Calculated properties

compound & space group & case & theory & remark & result & expt. \\
\hline
ZrMo2C2 & Immm & - & r2SCAN+SOC & - & density of states within about 0.2 eV of the Fermi level 0.549 states/eV per atom & - \\
Ru3CoNi4 & P4/mmm, #123 & - & DFT-PBEsol & - & density of states within about 0.2 eV of the Fermi level 1.494 states/eV per atom; spin polarisation near the Fermi level -24.33 %; largest spin moment on one atom 1.734 μB; orbital moment of the most magnetic element 0.101 μB & - \\
Al5GaNP3As2 & Pm, #6 & - & DFT-HSE06 & - & volume 19 Å³ per atom & - \\
Ta7Ni & Pm-3, #200 & - & SevenNet-0 (machine-learned potential) & - & bulk modulus 204 GPa & - \\
Li2BaSnSTeSe2 & Cm, #8 & - & TASK & - & mean electron effective mass 0.52 electron masses & - \\
La3RuPb & Pm-3m & on the lattice of La3RuSn & PET-OMAD-S (machine-learned potential) & - & shear modulus (Hill average) 15.74 GPa; Young's modulus (Hill average) 42.99 GPa; elastic constant C11 87.61 GPa; elastic constant C12 36.10 GPa; elastic constant C44 11.19 GPa; Poisson's ratio (Hill average) 0.365 & - \\
Ta3Ni4 & I4/mmm & +1% uniaxial strain along [100] & MACE-MPA-0 (machine-learned potential) & - & volume 14 Å³ per atom & - \\
C12H10Cl2HgN2O4 & P-1, #2 & P = 1 GPa & r2SCAN+D3(BJ) & - & volume 10 Å³ per atom & C12H10Cl2HgN2O4 (P-1) at ambient pressure: volume = 11.63 Å³/atom (298 K, diffraction) \\
Cd3Y3AgCuZn & P-6, #174 & - & mBEEF & - & density of states within about 0.2 eV of the Fermi level 0.685 states/eV per atom & - \\
ZrIrCo4 & F-43m, #216 & +0.5% strain applied along the [001] axis & DFT-HSE06 & - & density of states within about 0.2 eV of the Fermi level 0.442 states/eV per atom; spin polarisation near the Fermi level -8.14 %; largest spin moment on one atom 2.156 μB & - \\
CdAl2SnO6 & P-3m1 & +2% biaxial strain in the (0001) plane & rev-vdW-DF2 & - & volume 12 Å³ per atom & - \\
CH3F & P2_1/c, #14 & P = 2 GPa & evGW0@r2SCAN & doubtful: the cells may differ in a second way, such as a distortion that only some of them made, so their differences needn't come from the stated change & calculated band gap 11.8 eV & - \\
CrIr2 & Cm & - & PBEsol+DMFT & - & largest lasting moment of a d shell in the paramagnet 0.381 μB; largest instantaneous moment of a d shell 2.108 μB; mass enhancement of the quasiparticles 1.242 & - \\
Nb2Ru & P-3m1, #164 & - & DFT-r2SCAN & - & density 9.709 g/cm³; mean distance to the nearest neighbour 2.748 Å; lattice constant a 4.526 Å; lattice constant c 5.533 Å; mean distance from the Nb site to its 8 nearest neighbours 2.770 Å & - \\
ScF3 & Pm-3m, #221 & - & DFT-PBEsol & - & lowest optical phonon at the zone centre (negative if imaginary) 124.7 cm⁻¹; mean electronic relative permittivity 2.254; long-wavelength refractive index (mean over directions) 1.501; birefringence (extraordinary less ordinary index) 0.000 & refractive index = 1.4 (single crystal, refractometry at 589 nm) \\
Ba6MgLi & I4/mmm, #139 & - & DFT-r2SCAN & - & calculated band gap 0.0 eV & - \\